formula	space group	system	method	remark	result	lab value
In2ScYN4	P2/m, no. 10	Pb_Sc center, 1 in 4	AM05	-	calculated maximum gap around the Fermi energy 0.761 eV; calculated E_gap (HOMO-LUMO) 0.000 eV	-
O1-NiO2	P-3m1	-	r²SCAN	-	calculated maximum gap around the Fermi energy 1.314 eV; calculated E_gap (HOMO-LUMO) 1.314 eV	-
Ag3CsF6	P1, no. 1	-	HISS	-	calculated maximum gap around the Fermi energy 3.069 eV; calculated E_gap (HOMO-LUMO) 0.000 eV	-
Cd3STe2	P3m1, no. 156	Bi_S center, 1 in 4	r2SCAN0	-	calculated maximum gap around the Fermi energy 1.235 eV; calculated E_gap (HOMO-LUMO) 1.235 eV; cell spin magnetic moment 1 Bohr magnetons; largest local magnetic moment (spin contribution) 0.326 Bohr magnetons	-
ordered Mg0.125Zn0.875S0.125Se0.875	Cm, no. 8	S_i^× center, 32-atom cell	r2SCAN50	-	calculated maximum gap around the Fermi energy 4.965 eV; calculated E_gap (HOMO-LUMO) 4.965 eV	-
hexagonal GaYO3	P63cm, no. 185	-	LMBJ	-	calculated maximum gap around the Fermi energy 5.285 eV; calculated E_gap (HOMO-LUMO) 5.285 eV	-
VRb2F4	I4/mmm, no. 139	Cs_Rb center, 1 in 8	r²SCAN	-	calculated maximum gap around the Fermi energy 1.890 eV; calculated E_gap (HOMO-LUMO) 1.890 eV	-
Ba5Ta4O15	P-3m1	S substituting for O (site 1 of 3), 1 in 15	r²SCAN	-	calculated maximum gap around the Fermi energy 2.551 eV; calculated E_gap (HOMO-LUMO) 2.551 eV	undoped Ba5Ta4O15 (P-3m1): band gap 3.98 eV (powder, UV-vis diffuse reflectance)
Ca2SrAs2	P-3m1, no. 164	Mg_Ca center, 1 in 12	r²SCAN	-	calculated maximum gap around the Fermi energy 1.896 eV; calculated E_gap (HOMO-LUMO) 1.896 eV	-
YLaO2Te	I4mm, no. 107	Sb_Te center, 1 in 5	r²SCAN	-	calculated maximum gap around the Fermi energy 1.444 eV; calculated E_gap (HOMO-LUMO) 0.000 eV	-
GaCuRhTa	F-43m, no. 216	-	HSE	-	calculated maximum gap around the Fermi energy 0.438 eV; calculated E_gap (HOMO-LUMO) 0.438 eV	-
Sc2S2BrI	Pmm2	-	HSE06+D3(BJ)	-	calculated maximum gap around the Fermi energy 2.711 eV; calculated E_gap (HOMO-LUMO) 2.711 eV	-
Te2O3F2	P-1	P substituting for O (site 3 of 3), 1 in 12	r2SCAN+D4	doubtful	calculated maximum gap around the Fermi energy 1.356 eV	-
Er2Ba3O5Cl2	I4/mmm, no. 139	-	HSE	-	calculated maximum gap around the Fermi energy 4.813 eV; calculated E_gap (HOMO-LUMO) 4.813 eV; largest local magnetic moment (spin contribution) 2.955 Bohr magnetons	-
H6AlO4I	C2/c	Ge substituting for Al, 1 in 4	DD-PBE0	-	calculated maximum gap around the Fermi energy 3.787 eV; calculated E_gap (HOMO-LUMO) 3.787 eV; cell spin magnetic moment 1 Bohr magnetons; largest local magnetic moment (spin contribution) 0.273 Bohr magnetons	-
AlN	R3m	P substituting for N (site 2 of 5), 1 in 35	SCAN	-	calculated maximum gap around the Fermi energy 3.751 eV; calculated E_gap (HOMO-LUMO) 3.751 eV	undoped AlN (hexagonal): band gap 6.2 eV (300 K, direct)
Al3Ga3ScN7	Cm, no. 8	Cd_Al center (site 2 of 3), 1 in 9	GGA-PBEsol	-	calculated maximum gap around the Fermi energy 2.331 eV; calculated E_gap (HOMO-LUMO) 0.000 eV	-
Al2SiO5	Pnnm, no. 58	Hg_Al center (5-fold site), 1 in 8	PBE0-1/3	-	calculated maximum gap around the Fermi energy 3.500 eV; calculated E_gap (HOMO-LUMO) 3.264 eV; cell spin magnetic moment 1 Bohr magnetons; largest local magnetic moment (spin contribution) 0.329 Bohr magnetons	undoped Al2SiO5 (andalusite, Pnnm): band gap 9.2 eV (300 K, normal-incidence specular reflectance)
ordered PbS0.5Te0.5	P-1, no. 2	Sn_Pb center (next to 4 S and 2 Te), 1 in 16	r2SCAN50	doubtful: the cells may differ in a second way, such as a distortion that only some of them made, so their differences needn't come from the stated change	calculated maximum gap around the Fermi energy 2.741 eV; calculated E_gap (HOMO-LUMO) 2.741 eV	-
ordered GeS0.5Se0.5	Cm, no. 8	-	HSE	-	calculated maximum gap around the Fermi energy 0.449 eV; calculated E_gap (HOMO-LUMO) 0.449 eV	GeS0.5Se0.5 (alloy, Pnma): band gap 1.28 eV (optical absorption)
ordered YSc1.5Al0.5N3	Pm, no. 6	-	DD-RSH-CAM	-	calculated maximum gap around the Fermi energy 1.232 eV; calculated E_gap (HOMO-LUMO) 1.232 eV	-
SnGe6STe6	Cm, no. 8	-	HSE	-	calculated maximum gap around the Fermi energy 0.712 eV; calculated E_gap (HOMO-LUMO) 0.712 eV	-
HfK2TeO6	Fm-3m, no. 225	Nb_Hf center, 1 in 4	HLE16	-	calculated maximum gap around the Fermi energy 1.082 eV; calculated E_gap (HOMO-LUMO) 0.000 eV	-
Sc2ZnO4	R3m	neutral Zn-on-Sc antisite (4-fold site), 28-atom cell	RS-DDH	-	calculated maximum gap around the Fermi energy 4.298 eV; calculated E_gap (HOMO-LUMO) 0.000 eV; cell spin magnetic moment 1 Bohr magnetons; largest local magnetic moment (spin contribution) 0.155 Bohr magnetons	-